crystal  space group  system  method  remark  result  measured
Pb3SSe2  Immm  (010)-oriented surface, 6.0 Å thick  PBE0@PBE  -  calculated band gap Eg 2.68 eV  -
hcp scandium  -  substitutional Ti dopant (TiSc), 1 of 36 replaced  PBEsol  -  N(E) within ~0.4 eV of EF 1.678 states/eV per atom  -
tetragonal hafnium oxide  -  (100)-oriented surface, 7.1 Å thick  PBE  -  IP 5.96 eV  -
manganese phosphide  Pnma  (100)-oriented surface, 5.1 Å thick  PBEsol  -  surface energy γ 2.83 J m⁻²  -
alpha-cristobalite silica  -  -  GLLB-SC  -  calculated smallest direct gap 9.755 eV  SiO2 (P42/mnm): optical gap 8.75 eV (single crystal, 290 K, optical absorption threshold)
Sr2H3NO6  P-62m  -  PBEsol  -  atomic volume 11.0 Å³ per atom  volume 11.20 Å³/atom (293 K, diffraction)
PtPdTe4  P2_1/c  (010)-oriented surface, 10.2 Å thick  LDA  -  E_vac − EF 4.70 eV  -
HfTiS2Se2  -  sheet  PBEsol  -  E_vac − EF 5.47 eV  -
Ta2TiC3  Immm  (001) surface, 14.1 Å film  PET-MAD-S 1.6 (machine-learned potential)  -  surface energy γ 3.88 J m⁻²  -
SnGeSi4O12  C222  -  optB86b-vdW  doubtful  directional harmonic mean hole mass ⟨1/mh*⟩⁻¹ 2.362 m_0  -
FeCo2  P-6m2  -  rev-vdW-DF2  -  N(E) within ~0.2 eV of EF 1.576 states/eV per atom; spin polarization near EF 16.26 %; maximum spin magnetic moment on a single atom 1.567 μ_B  -
gallium(III) sulfide  R-3  -  HSE06@PBE  -  calculated smallest direct gap 1.561 eV  Ga2S3 (Cc): band gap 3.2 eV
Zn5S4Se  Cm  neutral missing Zn atom (VZn) (site 5 of 5), 30-site supercell  PBEsol  doubtful  net spin magnetization integrated over the cell 0.460 μ_B; maximum spin magnetic moment on a single atom 0.062 μ_B  -
In2GaN3  Cmc2_1  (100)-oriented surface, 10.4 Å thick  HSE06@PBE  -  calculated smallest direct gap 1.290 eV  -
Bi2As4Se2Te7  -  2D form  PBE  -  average nearest-neighbor distance ⟨dNN⟩ 2.835 Å; geometric thickness (center to center of the outermost atoms) 7.262 Å; unit cell dimension a 4.128 Å; unit-cell parameter b 21.55 Å; average nearest-neighbor distance around As (CN = 6) 2.913 Å  -
HfMoSi  Pnma  -  PBE  -  N(E) within ~0.4 eV of EF 0.431 states/eV per atom  -